Relaxed structures from a DFT study of Sb on Mg's site in MgAl2O4 (Fd-3m)

They can include metastable forms and reference structures, such as a clean host or a free molecule. Learned potentials proposed many of the starting structures, and made any amorphous part.

A periodic cell (Al24Mg11O48Sb, charge -1), relaxed in HSE06 with forces of up to 0.12 eV/Å left:
84
Lattice="-8.0847 -4.0424 4.0424 -4.0424 4.0424 8.0847 -4.0424 8.0847 -4.0424" pbc="T T T"
Al -4.073 5.997 -1.991
O -6.011 6.126 -1.877
O -9.855 3.801 -0.309
O -4.177 6.132 -0.065
O -6.01 7.941 -0.058
Al -2.023 2.041 -0.016
Al -8.014 3.998 -0.029
Al -6.079 6.054 0.01
O -3.939 1.902 0.121
O -6.143 4.147 0.1
O -7.995 5.924 0.131
Mg -7.046 1.021 1.012
Mg -7.091 9.112 0.995
Sb -10.844 4.757 1.279
O -3.973 0.093 1.93
O -10.235 1.822 1.887
O -2.157 1.896 1.922
O -7.87 4.145 1.905
O -6.154 5.96 1.915
O -8.219 -0.064 2.049
Al -4.043 2.019 2.026
Al -6.033 4.044 2.02
Al -8.036 6.085 2.046
Al -2.101 -0.026 2.05
O -5.932 2.139 2.123
O -4.143 3.933 2.133
O -8.163 8.028 2.144
O -9.896 6.378 2.227
O -12.431 3.801 2.268
Mg -9.202 3.126 2.921
Mg -5.048 7.067 3.047
Mg -5.105 -1.039 3.071
O -8.336 -1.74 3.786
O -10.074 -0.064 3.904
O -4.16 2.141 3.925
O -5.934 3.942 3.926
O -8.175 6.182 3.948
Al -8.126 0.043 3.997
Al -6.085 2.048 4.024
Al -4.033 4.04 4.036
O -9.978 8.028 3.96
Al -8.09 8.105 4.033
O -6.184 0.163 4.145
O -8.005 1.963 4.118
Al -12.152 3.998 4.108
O -11.992 5.924 4.127
Al -10.077 6.085 4.086
O -6.194 8.177 4.117
O -7.963 10.02 4.159
O -10.217 4.144 4.252
Mg -7.089 5.023 5.033
Mg -11.128 9.113 5.032
Mg -11.111 1.021 5.077
O -7.978 0.163 5.938
O -6.173 1.971 5.949
O -3.909 4.148 5.923
O -8.005 8.178 5.929
Al -8.098 2.048 6.037
O -12.022 4.148 5.979
O -10.208 5.96 5.968
Al -12.112 6.054 6.044
Al -6.077 8.062 6.045
Al -6.055 0.095 6.068
Al -10.103 4.044 6.09
O -14 6.126 6.112
O -6.011 6.177 6.112
O -12.18 7.941 6.112
O -9.999 2.139 6.19
O -8.196 3.942 6.188
Mg -9.051 -1.039 7.017
Mg -5.024 3.089 7.098
Mg -9.076 7.067 7.075
O -12.188 6.132 7.946
O -8.197 2.141 7.962
O -9.989 3.933 7.98
Al -14.114 5.997 8.049
O -10.193 0.093 8.149
Al -10.096 2.019 8.079
Al -8.086 4.04 8.089
O -12.002 1.902 8.184
O -6.2 4.148 8.213
Al -10.072 -0.026 10.021
O -10.2 1.896 9.965
Al -12.139 2.041 10.1

A periodic cell (Al24Mg11O48Sb, charge +3), relaxed in DD-RSH-CAM with forces of up to 0.23 eV/Å left:
84
Lattice="-8.0847 -4.0424 4.0424 -4.0424 4.0424 8.0847 -4.0424 8.0847 -4.0424" pbc="T T T"
Al -4.034 5.946 -2.024
O -5.907 6.201 -1.93
O -4.126 6.211 -0.156
O -5.911 7.986 -0.151
O -10.049 3.979 -0.053
Al -2.12 2.01 0.001
Al -7.981 4.049 -0.002
Al -6.034 6.076 -0.02
O -3.948 1.895 0.12
O -6.144 4.173 0.101
O -7.968 5.953 0.106
Mg -7.079 1.009 1.019
Sb -11.113 5.055 1.007
Mg -7.073 9.095 1.002
O -3.945 0.118 1.899
O -10.221 1.891 1.902
O -2.116 1.891 1.892
O -7.976 4.179 1.885
O -6.14 5.958 1.881
Al -2.116 -0.001 2.013
Al -4.059 2.027 2.024
Al -6.034 4.04 2.019
Al -7.976 6.066 2.009
O -5.957 2.144 2.131
O -4.145 3.923 2.119
O -12.176 3.979 2.073
O -10.047 6.127 2.075
O -8.225 7.938 2.116
O -8.185 -0.154 2.164
Mg -5.051 -0.991 3.009
Mg -9.08 3.036 3.043
Mg -5.032 7.054 3.028
O -9.959 -0.154 3.938
O -4.156 2.135 3.923
O -5.941 3.944 3.915
O -8.233 6.154 3.889
O -10.007 7.938 3.897
O -8.143 -1.963 3.98
Al -8.082 0.104 4.04
Al -6.056 2.048 4.027
Al -4.045 4.034 4.016
Al -8.093 8.049 4.029
Al -12.125 4.049 4.142
O -10.237 4.179 4.146
Al -10.114 6.066 4.147
O -6.189 0.104 4.162
O -7.965 1.935 4.157
O -12.016 5.953 4.155
O -6.178 8.144 4.159
O -7.962 9.974 4.161
Mg -11.104 1.009 5.044
Mg -11.121 9.095 5.049
Mg -7.072 5.047 5.05
O -7.961 0.104 5.933
O -6.185 1.933 5.937
O -7.963 8.144 5.945
O -12.021 4.174 5.978
O -3.914 4.16 5.962
O -10.242 5.958 5.983
Al -6.067 0.104 6.055
Al -8.095 2.048 6.067
Al -10.104 4.04 6.088
Al -12.143 6.076 6.089
Al -6.048 8.044 6.074
O -9.991 2.144 6.165
O -8.208 3.944 6.181
O -5.913 6.147 6.21
O -14.053 6.201 6.215
O -12.273 7.986 6.211
Mg -9.114 -0.99 7.072
Mg -5.065 3.02 7.057
Mg -9.094 7.054 7.091
O -8.199 2.135 7.967
O -10.003 3.923 7.977
O -12.279 6.21 7.997
Al -10.098 2.027 8.063
Al -8.106 4.033 8.077
Al -14.147 5.946 8.088
O -10.224 0.118 8.178
O -12.002 1.895 8.174
O -6.16 4.16 8.208
Al -10.11 -0.001 10.007
O -10.23 1.891 10.006
Al -12.121 2.01 10.003

A periodic cell (Al24Mg11O48Sb, charge +2, net moment 1 μB), relaxed in DD-RSH-CAM:
84
Lattice="-8.0847 -4.0424 4.0424 -4.0424 4.0424 8.0847 -4.0424 8.0847 -4.0424" pbc="T T T"
Al -4.044 5.979 -2.018
O -5.935 6.183 -1.914
O -9.988 3.917 -0.123
O -4.144 6.189 -0.132
O -5.936 7.972 -0.129
Al -2.098 2.021 -0.008
Al -8.005 4.038 -0.008
Al -6.049 6.066 -0.009
O -3.943 1.899 0.117
O -6.156 4.162 0.109
O -7.974 5.947 0.113
Mg -7.073 1.009 1.011
Sb -11.112 5.056 1.01
Mg -7.073 9.095 1.004
O -3.943 0.116 1.9
O -10.222 1.905 1.9
O -2.125 1.895 1.895
O -7.976 4.169 1.893
O -6.153 5.95 1.894
Al -2.097 -0.008 2.022
Al -4.055 2.025 2.023
Al -6.045 4.037 2.022
Al -8.002 6.071 2.022
O -8.195 -0.129 2.143
O -5.956 2.138 2.133
O -12.245 3.917 2.134
O -4.149 3.922 2.124
O -9.979 6.191 2.144
O -8.204 7.961 2.131
Mg -5.051 -0.999 3.016
Mg -9.083 3.031 3.04
Mg -5.04 7.062 3.029
O -8.204 -1.904 3.919
O -9.98 -0.129 3.927
O -4.156 2.133 3.925
O -5.944 3.937 3.92
O -8.209 6.169 3.914
O -9.992 7.961 3.919
Al -8.089 0.078 4.034
Al -6.057 2.037 4.031
Al -4.046 4.034 4.023
Al -8.085 8.069 4.037
Al -12.131 4.038 4.117
O -10.229 4.169 4.147
O -12.01 5.947 4.148
Al -10.1 6.071 4.121
O -6.185 0.106 4.161
O -7.965 1.925 4.157
O -6.176 8.167 4.156
O -7.963 9.989 4.159
Mg -11.112 1.009 5.05
Mg -11.119 9.095 5.049
Mg -7.072 5.047 5.05
O -7.961 0.106 5.937
O -6.181 1.925 5.941
O -7.966 8.167 5.947
O -12.014 4.162 5.967
O -3.918 4.16 5.954
O -10.228 5.95 5.97
Al -6.057 0.08 6.066
Al -8.091 2.037 6.066
Al -10.101 4.037 6.077
Al -12.131 6.066 6.073
Al -6.057 8.066 6.066
O -9.989 2.138 6.167
O -8.202 3.937 6.178
O -14.036 6.183 6.188
O -5.935 6.165 6.187
O -12.251 7.973 6.187
Mg -9.106 -0.999 7.071
Mg -5.062 3.026 7.061
Mg -9.093 7.062 7.082
O -8.198 2.133 7.967
O -9.998 3.922 7.973
O -12.255 6.189 7.978
Al -10.099 2.025 8.067
Al -8.1 4.034 8.077
Al -14.141 5.979 8.078
O -10.222 0.116 8.179
O -12.006 1.899 8.179
O -6.169 4.16 8.204
Al -10.101 -0.008 10.025
O -10.227 1.895 9.998
Al -12.13 2.021 10.025

A periodic cell (Al24Mg11O48Sb, charge +1), relaxed in DD-RSH-CAM:
84
Lattice="-8.0847 -4.0424 4.0424 -4.0424 4.0424 8.0847 -4.0424 8.0847 -4.0424" pbc="T T T"
Al -4.069 6.003 -2.006
O -5.978 6.156 -1.897
O -9.924 3.855 -0.198
O -4.175 6.155 -0.1
O -5.978 7.951 -0.099
Al -2.088 2.035 -0.022
Al -8.03 4.015 -0.024
Al -6.075 6.052 0.002
O -3.948 1.901 0.111
O -6.174 4.145 0.115
O -7.991 5.933 0.119
Mg -7.066 1.005 1
Sb -11.121 5.042 1.006
Mg -7.085 9.095 1.002
O -3.949 0.112 1.9
O -10.235 1.918 1.892
O -2.136 1.896 1.897
O -7.985 4.155 1.897
O -6.174 5.938 1.908
Al -2.091 -0.023 2.037
Al -4.055 2.021 2.021
Al -6.066 4.03 2.024
Al -8.033 6.074 2.036
O -8.215 -0.098 2.112
O -5.958 2.13 2.135
O -4.163 3.918 2.133
O -8.189 7.984 2.142
O -12.325 3.855 2.204
O -9.932 6.244 2.196
Mg -5.056 -1.01 3.022
Mg -9.095 3.021 3.033
Mg -5.058 7.068 3.027
O -8.27 -1.839 3.858
O -10.015 -0.098 3.913
O -4.164 2.131 3.924
O -5.954 3.924 3.924
O -8.19 6.182 3.938
O -9.986 7.984 3.939
Al -8.108 0.057 4.02
Al -6.065 2.023 4.034
Al -4.053 4.034 4.031
Al -8.087 8.086 4.041
Al -12.151 4.015 4.097
O -10.23 4.155 4.143
O -12.009 5.933 4.137
Al -10.092 6.075 4.095
O -6.183 8.188 4.15
O -6.188 0.103 4.158
O -7.973 1.915 4.155
O -7.969 10.003 4.159
Mg -7.08 5.042 5.048
Mg -11.125 9.095 5.042
Mg -11.128 1.005 5.062
O -7.97 0.103 5.939
O -6.185 1.916 5.943
O -3.927 4.159 5.95
O -7.978 8.188 5.945
O -12.013 4.145 5.954
O -10.22 5.938 5.953
Al -6.052 0.057 6.076
Al -8.094 2.023 6.063
Al -10.104 4.03 6.062
Al -12.126 6.052 6.053
O -14.024 6.155 6.149
O -12.227 7.951 6.15
Al -6.073 8.087 6.055
O -9.993 2.13 6.17
O -8.203 3.924 6.174
O -5.969 6.183 6.158
Mg -9.106 -1.01 7.072
Mg -5.065 3.027 7.063
Mg -9.101 7.068 7.07
O -8.204 2.131 7.964
O -9.995 3.918 7.965
O -12.227 6.155 7.952
Al -10.107 2.021 8.072
Al -8.097 4.034 8.075
Al -14.134 6.003 8.059
O -10.228 0.112 8.179
O -12.017 1.901 8.18
O -6.178 4.158 8.201
Al -10.091 -0.023 10.037
O -10.231 1.896 9.992
Al -12.15 2.035 10.04

A periodic cell (Al24Mg11O48Sb, net moment 1 μB), relaxed in DD-RSH-CAM:
84
Lattice="-8.0847 -4.0424 4.0424 -4.0424 4.0424 8.0847 -4.0424 8.0847 -4.0424" pbc="T T T"
Al -4.088 5.992 -1.997
O -6.006 6.136 -1.883
O -9.889 3.82 -0.281
O -4.185 6.143 -0.086
O -6.005 7.938 -0.078
Al -2.039 2.034 -0.019
Al -8.022 4.005 -0.041
Al -6.087 6.051 0.005
O -3.942 1.9 0.113
O -6.168 4.146 0.108
O -8.002 5.927 0.127
Mg -7.063 1.008 1.002
Mg -7.096 9.106 0.992
Sb -10.901 4.818 1.226
O -3.967 0.103 1.91
O -10.243 1.878 1.884
O -2.16 1.894 1.908
O -7.943 4.157 1.894
O -6.171 5.946 1.908
Al -2.107 -0.025 2.039
Al -4.055 2.022 2.017
Al -6.063 4.035 2.021
Al -8.028 6.094 2.044
O -8.22 -0.081 2.085
O -5.953 2.136 2.126
O -4.166 3.926 2.131
O -12.409 3.82 2.239
O -9.905 6.334 2.223
O -8.173 8.013 2.15
Mg -5.09 -1.024 3.04
Mg -9.137 3.055 2.991
Mg -5.055 7.065 3.036
O -8.305 -1.8 3.823
O -10.043 -0.081 3.908
O -4.171 2.14 3.917
O -5.954 3.929 3.919
O -8.183 6.189 3.944
Al -8.113 0.021 4.015
Al -6.08 2.03 4.027
Al -4.052 4.039 4.031
O -9.978 8.013 3.955
Al -8.089 8.099 4.039
O -7.988 1.925 4.14
Al -12.169 4.005 4.106
O -12.001 5.927 4.126
Al -10.084 6.094 4.1
O -6.19 8.185 4.136
O -6.185 0.137 4.154
O -10.233 4.157 4.185
O -7.965 10.015 4.163
Mg -7.084 5.036 5.044
Mg -11.136 9.106 5.032
Mg -11.126 1.008 5.065
O -7.974 0.137 5.942
O -6.183 1.94 5.945
O -3.923 4.149 5.926
O -7.992 8.185 5.938
Al -8.1 2.03 6.048
O -12.02 4.146 5.96
O -10.22 5.946 5.957
Al -12.123 6.051 6.041
Al -6.056 0.078 6.072
Al -10.107 4.035 6.065
O -14.011 6.136 6.122
O -5.992 6.185 6.135
O -12.206 7.939 6.123
Al -6.074 8.079 6.054
O -10.002 2.136 6.175
O -8.208 3.929 6.173
Mg -9.087 -1.024 7.038
Mg -5.051 3.06 7.077
Mg -9.092 7.065 7.073
O -12.214 6.143 7.942
O -8.211 2.14 7.957
O -9.996 3.926 7.962
Al -14.125 5.992 8.04
Al -10.111 2.022 8.073
Al -8.096 4.039 8.076
O -10.217 0.103 8.161
O -12.015 1.9 8.186
O -6.202 4.149 8.205
Al -10.089 -0.025 10.02
O -10.22 1.894 9.968
Al -12.147 2.034 10.089

A periodic cell (Al24Mg11O48Sb, charge -1), relaxed in DD-RSH-CAM with forces of up to 0.25 eV/Å left:
84
Lattice="-8.0847 -4.0424 4.0424 -4.0424 4.0424 8.0847 -4.0424 8.0847 -4.0424" pbc="T T T"
Al -4.075 5.998 -1.991
O -6.008 6.13 -1.874
O -9.853 3.8 -0.299
O -4.181 6.136 -0.068
O -6.007 7.938 -0.062
Al -2.029 2.047 -0.022
Al -8.014 3.998 -0.03
Al -6.078 6.055 0.01
O -3.939 1.9 0.122
O -6.149 4.151 0.104
O -7.991 5.922 0.136
Mg -7.047 1.021 1.008
Mg -7.087 9.11 0.997
Sb -10.839 4.758 1.283
O -3.96 0.098 1.924
O -10.241 1.823 1.882
O -2.161 1.897 1.916
O -7.867 4.148 1.902
O -6.157 5.956 1.912
O -8.225 -0.06 2.047
Al -2.09 -0.024 2.048
Al -4.042 2.02 2.025
Al -6.036 4.042 2.022
Al -8.032 6.087 2.048
O -5.928 2.139 2.127
O -4.149 3.93 2.138
O -8.164 8.025 2.149
O -9.89 6.366 2.233
O -12.421 3.8 2.27
Mg -9.196 3.121 2.926
Mg -5.049 7.069 3.045
Mg -5.1 -1.037 3.066
O -8.355 -1.727 3.767
O -10.075 -0.06 3.898
O -4.16 2.143 3.922
O -5.933 3.933 3.925
O -8.176 6.186 3.946
Al -8.128 0.041 3.995
Al -6.081 2.042 4.026
Al -4.035 4.039 4.038
O -9.973 8.025 3.959
Al -8.09 8.106 4.033
O -6.185 0.161 4.147
O -7.995 1.951 4.128
Al -12.152 3.998 4.109
O -11.987 5.922 4.131
Al -10.074 6.087 4.09
O -6.197 8.185 4.117
O -7.961 10.018 4.161
O -10.22 4.148 4.255
Mg -7.089 5.024 5.034
Mg -11.125 9.11 5.035
Mg -11.114 1.021 5.076
O -7.975 0.161 5.937
O -6.175 1.955 5.947
O -3.91 4.153 5.92
O -8.005 8.185 5.926
Al -8.096 2.042 6.042
O -12.019 4.151 5.974
O -10.211 5.956 5.965
Al -12.112 6.055 6.044
Al -6.079 8.071 6.043
Al -6.055 0.08 6.068
Al -10.101 4.042 6.086
O -13.996 6.13 6.114
O -6.015 6.189 6.107
O -12.184 7.938 6.116
O -9.995 2.139 6.194
O -8.198 3.934 6.189
Mg -9.056 -1.037 7.023
Mg -5.027 3.086 7.095
Mg -9.078 7.069 7.073
O -12.19 6.136 7.942
O -8.2 2.143 7.963
O -9.984 3.93 7.973
Al -14.114 5.998 8.047
Al -10.097 2.02 8.08
Al -8.085 4.04 8.087
O -10.198 0.098 8.163
O -12.001 1.9 8.184
O -6.203 4.153 8.212
Al -10.075 -0.024 10.033
O -10.206 1.897 9.962
Al -12.145 2.047 10.094
